Simulation summary

MgGeAs2 (space group Pna21, no. 33), (010) surface plane, thickness t = 4.2 Å / PBEsol / ionization potential 5.4 eV
AlH3 (space group R-3c), (11-20) surface, 6.7 Å film / HSE06@PBE / calculated band gap 3.3 eV [experiment: bulk AlH3 (R-3c): optical gap = 3.72 eV (powder, UV-vis diffuse reflectance absorption edge)]
CsLi2Cl3 (space group Cmcm) / HSE06 / calculated widest gap near the Fermi level 6.946 eV / calculated gap between filled and empty levels 6.946 eV
Hf4Se7Te (space group Pm), Br substituting for Se (site 4 of 7), 1 in 14 / PBE (remark: doubtful: it includes the strain energy of another functional's geometry) / substitution energy 0.1 eV
CdCl2-type CoCl2 / WC / largest spin moment on one atom 2.444 μB [experiment: ordered moment = 3.1 μB (rhombohedral, for Co, neutron diffraction)]
InY3O6 (space group Pc, no. 7) / MACE-MPA-0 (machine-learned potential) / bulk modulus 140 GPa
AlN, (001) surface slab, t ≈ 10 Å, outermost Al atoms replaced with B / LDA (VWN) / calculated band gap 0.0 eV
Ba2As2Se5 (space group P21, no. 4), neutral missing arsenic atom (VAs) (site 4 of 4), 36-atom supercell, referenced to the pure elements / PBE / defect formation energy 1.4 eV
B1 ZrN, carbon substituting for nitrogen (CN), sublattice concentration 1/16 / PBEsol / lattice constant a 4.562 Å / mean distance from the doped site to its 6 nearest neighbours 2.270 Å / change in volume per atom 0.497 %
Al2YN3 (space group Cmc21, no. 36) / PBE (remark: doubtful: it includes the strain energy of another functional's geometry) / energy of formation -1.4 eV per atom
Ge7C (space group Cm, no. 8), (010) surface plane, thickness t = 3.8 Å / PBEsol / surface energy 0.7 J/m²
ScGeSbTe4 (space group R3m, no. 160), neutral scandium antisite on the antimony site (ScSb), cell size N_atoms = 28 / rVV10 (remark: doubtful) / density of states within about 0.4 eV of the Fermi level 0.177 states/eV per atom
NiCr3Sb4 (space group P-3m1, no. 164), (10-10) surface plane, thickness t = 3.4 Å / PBEsol / net moment 1.2 μB per atom
ZnMgO2 (space group P3m1, no. 156), bromine substituting for oxygen (BrO) (site 6 of 6), sublattice concentration 1/18 / SevenNet-l3i5 (machine-learned potential) / substitution energy 2.4 eV
PdSeS (space group P21/c, no. 14), neutral missing selenium atom (VSe), 24-atom supercell, referenced to the pure elements / r2SCAN+rVV10 (remark: doubtful: it includes the strain energy of another functional's geometry) / defect formation energy 1.8 eV
InBNP (space group R3m, no. 160), (11-20) surface plane, thickness t = 10.2 Å / PBEsol / ionization potential 4.8 eV
ZnMgSSe (space group P3m1, no. 156), neutral missing selenium atom (VSe) (next to 4 Mg), 48-atom supercell, referenced to the pure elements / r2SCAN / defect formation energy 4.2 eV
Ge3SnSi2N8 (space group R-3m, no. 166) / PET-OMAD-S (machine-learned potential) / bulk modulus 240 GPa
SnSiO4 (space group Cmmm, no. 65), (010) surface plane, thickness t = 12.9 Å / PBE / electron affinity 5.7 eV
Sc2O3 (space group R-3c, no. 167) / SevenNet-0 (machine-learned potential) / volume 12 Å³ per atom [experiment: Sc2O3 (Ia-3): volume = 11.92 Å³/atom (diffraction)]
SnSi (space group Pmma, no. 51) / PBE+D3(BJ) / calculated band gap 0.0 eV
Ru2RhCoAl4 (space group P4/mmm), Mo substituting for Ru, 25% Mo / PBE / density of states within about 0.4 eV of the Fermi level 0.558 states/eV per atom / spin polarisation near the Fermi level -8.46 % / net spin moment of the cell 2.092 μB / largest spin moment on one atom 0.973 μB
Al10MoW (space group P312, no. 149), neutral missing aluminum atom (VAl) (site 2 of 5), cell size N_atoms = 36 / LDA (remark: doubtful: the average over energy may be far from the value at the Fermi level itself, and can even change the other way) / density of states within about 0.4 eV of the Fermi level 0.277 states/eV per atom
ZrO2, (010) surface slab, around 8 Å in thickness / HSE06@PBE / ionization potential 4.9 eV